Calculations on hexagonal ordered Ge₀.₅Si₀.₅O₂ (space group P6₃) with PBE (remark: doubtful: it includes the strain energy of another functional's geometry) yield a formation energy of -2.17 eV per atom.
Calculations on monoclinic GaAlSe₃ (space group Cm) with SCAN (remark: doubtful: it includes the strain energy of another functional's geometry) yield a formation energy of -0.70 eV per atom.
With PET-OMat-S (machine-learned potential), we obtain for Si2C3 (space group R-3m) (remark: doubtful: it includes the strain energy of another functional's geometry) a formation energy of 0.47 eV per atom.
Calculations on monoclinic SnReTe₄ (space group P2/m) with r2SCAN yield a formation energy of 0.01 eV per atom.
Calculations on Ta2C3 (space group Pnma) with LAK (remark: doubtful: it includes the strain energy of another functional's geometry) yield a formation energy of -0.17 eV per atom.
Calculations on tetragonal Zr₂PtAg (space group P4/mmm) with PET-OMat-S (machine-learned potential) yield a formation energy of -0.49 eV per atom.
With PBEsol, we obtain for cubic Na₂LiScF₆ (space group Fm3̄m) a formation energy of -3.24 eV per atom.
With optB88-vdW, we obtain for trigonal Cu₂ZnSiO₄ (space group P3̄m1) (remark: doubtful: it includes the strain energy of another functional's geometry) a formation energy of -1.19 eV per atom.
With r2SCAN, we obtain for cubic Ni₄TiSiO₈ (space group F4̄3m) a formation energy of -2.02 eV per atom.
Calculations on orthorhombic TaMoB₄ (space group Pmmm) with PBEsol yield a formation energy of -0.53 eV per atom.
Calculations on rhombohedral PdAuAgIn (space group R3̄m) with PBEsol (remark: doubtful: it includes the strain energy of another functional's geometry) yield a formation energy of -0.22 eV per atom.
Calculations on trigonal ordered InP₀.₅Sb₀.₅ (space group P3m1) with r2SCAN yield a formation energy of -0.24 eV per atom.
With LDA, we obtain for trigonal Si₆C₅Ge (space group P3m1) a formation energy of -0.05 eV per atom.
With rev-vdW-DF2, we obtain for SnZnO2 (space group C2/m) a formation energy of -1.28 eV per atom.
With PBEsol, we obtain for orthorhombic ordered Sc₀.₇₅Ga₀.₂₅N (space group Cmmm) a formation energy of -1.57 eV per atom.
Calculations on trigonal CuInB₂C₂ (space group P3̄m1) with PBE (remark: doubtful: it includes the strain energy of another functional's geometry) yield a formation energy of 0.31 eV per atom.
Calculations on tetragonal Li₃PS₂Se₂ (space group P4̄2₁m) (Cmm2 atomic arrangement with 29% mixed pairs) with r2SCAN+SOC (remark: doubtful: it includes the strain energy of another functional's geometry) yield a formation energy of -0.99 eV per atom.
Calculations on rhombohedral InSbSeTe₂ (space group R3m) with r2SCAN+D4 (remark: doubtful: it includes the strain energy of another functional's geometry) yield a formation energy of -0.32 eV per atom.
Calculations on MnFe3Ge8 (space group C222) with PBEsol (remark: doubtful: it includes the strain energy of another functional's geometry) yield a formation energy of -0.16 eV per atom.
Calculations on WCoNiSi6 (space group P3m1) with vdW-DF (remark: doubtful: it includes the strain energy of another functional's geometry) yield a formation energy of 0.02 eV per atom.
Calculations on monoclinic YScIn₂N₄ (space group Cm) with PBE yield a formation energy of -0.73 eV per atom.
With LDA, we obtain for tetragonal Sc₂Pd₃Al₃ (space group P4̄m2) (remark: doubtful: it includes the strain energy of another functional's geometry) a formation energy of -0.70 eV per atom.
Calculations on orthorhombic ordered Hf₀.₂₅Zr₀.₇₅Si (space group Pmm2) with PBE yield a formation energy of -0.54 eV per atom.
With PBE, we obtain for hexagonal Co₄MgGe (space group P6̄m2) a formation energy of 0.12 eV per atom.
Calculations on orthorhombic Pb₂CdSe₃ (space group Immm) with PBE yield a formation energy of -0.53 eV per atom.
With PBEsol, we obtain for InGa2As3 (space group Imm2) (remark: doubtful: it includes the strain energy of another functional's geometry) a formation energy of -0.25 eV per atom.
With PBE, we obtain for trigonal Ga₂AlSbAs₂ (space group P3m1) a formation energy of -0.29 eV per atom.
With LDA, we obtain for rhombohedral AgCoO₂ (space group R3̄m) a formation energy of -0.90 eV per atom.
With PET-MAD-S 1.6 (machine-learned potential), we obtain for ScYN2 (space group P3m1) a formation energy of -2.06 eV per atom.
With PBE, we obtain for Ta3WMo4N4 (space group P4mm) (remark: doubtful: it includes the strain energy of another functional's geometry) a formation energy of -0.59 eV per atom.
Calculations on ScBi2TiO6 (space group R3) with PBEsol yield a formation energy of -2.29 eV per atom.
With PBE, we obtain for wolframite-type NiWO₄ a formation energy of -1.68 eV per atom. Experimentally, it has a formation enthalpy of -1130 kJ/mol (298 K, Kubaschewski's thermochemical tables).